Simulation summary

[DFT (PBE)] CoBr2, 2D sheet: maximum site-projected spin moment = 2.474 Bohr magnetons
[PBE+D3(BJ)] LaYGeI2 in R3m, +2% biaxial strain in the (0001) plane: strain energy = 5.906 meV per atom, mean in-plane stress (negative in compression) = 1.386 GPa
[r2SCAN meta-GGA] Li2CdSn in P-6m2, hexagonal: density of states within about 0.2 eV of the Fermi energy = 0.449 states/eV per atom, mean Fermi speed = 9.129 10⁵ m/s
[HSE06@PBE] WSSe, 2D sheet, isotropic in-plane strain of +2.4%: calculated direct band gap = 2.009 eV
[r2SCAN+D3(BJ)] TaMo3S5Te3 in Pm, +0.8% uniaxial strain along [100]: longest S–X distance (X = first-shell neighbor) = 2.461 Å
[PET-OMat-S (machine-learned potential)] CoNiAl2 in P2_1, monoclinic, -2% [100] uniaxial strain: cell volume per atom = 12 Å³ per atom
[DFT (PBEsol)] K2ZrWO6 in P4/mmm, -2.4% biaxial strain in the (100) plane: cell volume per atom = 13 Å³ per atom
[vdW-DF] ZrW3C4 in R-3m, rhombohedral, lattice fixed to that of ZrNb3C4: calculated bandgap energy = 0.0 eV
[MACE-MPA-0 (machine-learned potential)] TiWCu2 in P4/mmm: C44 = 98.37 GPa, Poisson's ratio (Hill) = 0.332, aggregate compressional wave velocity V_P = 4.660 km s⁻¹, transverse elastic wave velocity in the polycrystal = 2.335 km s⁻¹, θ_D from the mean sound velocity = 321.4 K
[PW91] HfV3O8 in Pm, monoclinic (remark: doubtful: it includes the strain energy of another functional's geometry): formation energy per atom = -2.7 eV per atom
[DFT (PBEsol)] CuInCl4 in R-3m, rhombohedral: conduction-band effective mass = 0.58 m_e
[PBE+D3] LaAlO3 in Imma, orthorhombic: cell volume per atom = 11 Å³ per atom [experimental value: LaAlO3 (Pm-3m): volume 11.11 Å³/atom (diffraction)]
[r2SCAN meta-GGA] InGa3N3Sb in P3m1, trigonal, -1.6% (0001) biaxial strain: density of states within about 0.2 eV of the Fermi energy = 0.115 states/eV per atom
[DFT (PBE)] NaLuS2 in R-3m, rhombohedral, [1-100], [11-20] shear strain component = +3.6% (remark: without LO-TO splitting): highest Γ-point phonon frequency = 279 cm-1
[DFT (PBE)] WTiO4 in Cmmm, +1% biaxial strain in the (010) plane: cell length a = 6.744 Å, b lattice parameter = 6.888 Å, unit cell dimension c = 2.898 Å, ρ = 7.296 g/cc, average nearest-neighbor distance ⟨d_NN⟩ = 2.000 Å, shortest center-to-vertex distance in the O coordination polyhedron = 1.985 Å
[PBE+D3] In2Ga3As5 in C2, monoclinic, -1.2% [100] uniaxial strain: strain energy = 0.810 meV per atom, σ (uniaxial, tension positive) = -0.870 GPa
[r2SCAN+D3(BJ)-ATM] LaNbO4 in P-4m2, tetragonal, lattice fixed to that of YNbO4: calculated direct band gap = 1.700 eV [experimental value: unstrained LaNbO4 (monoclinic fergusonite, C2/c): band gap 4.35 eV (powder, UV-vis diffuse reflectance)]
[DFT (PBEsol)] Pb2ZrTiO6 in Pmm2, orthorhombic: calculated bandgap energy = 2.3 eV
[DFT (PBE)] Ba2ZrSnO6 in Fm-3m, cubic, -1% (001) biaxial strain: ρ = 6.555 g/cc, average nearest-neighbor distance ⟨d_NN⟩ = 2.260 Å, shortest center-to-vertex distance in the Zr coordination polyhedron = 2.089 Å, longest Zr–X distance (X = first-shell neighbor) = 2.119 Å, out-of-plane strain normal to (001) = 0.649 %
[PET-OMat-S (machine-learned potential)] MgCoO2 in R3m, rhombohedral (remark: not the ground state): C44 = 35.98 GPa, Poisson's ratio (Hill) = 0.338, aggregate compressional wave velocity V_P = 6.696 km s⁻¹, transverse elastic wave velocity in the polycrystal = 3.313 km s⁻¹, θ_D from the mean sound velocity = 479.8 K
[DFT (PBEsol)] CuPt-ordered InGaP2 in R3m: frequency of the lowest Γ-point optical mode (negative values denote imaginary frequencies) = 62.95 cm-1
[PET-MAD-S 1.6 (machine-learned potential)] defect chalcopyrite HgGa2Se4 in I-4, +1% biaxial strain in the (001) plane: cell volume per atom = 26 Å³ per atom
[r2SCAN+rVV10] Al4P3As in Amm2, orthorhombic (remark: doubtful: it includes the strain energy of another functional's geometry): formation energy per atom = -0.7 eV per atom
[DFT (PBE)] CaAl2Ge2 in P-3m1, trigonal, +1.6% [0001] uniaxial strain: mean transverse strain ε_trans = -0.269 %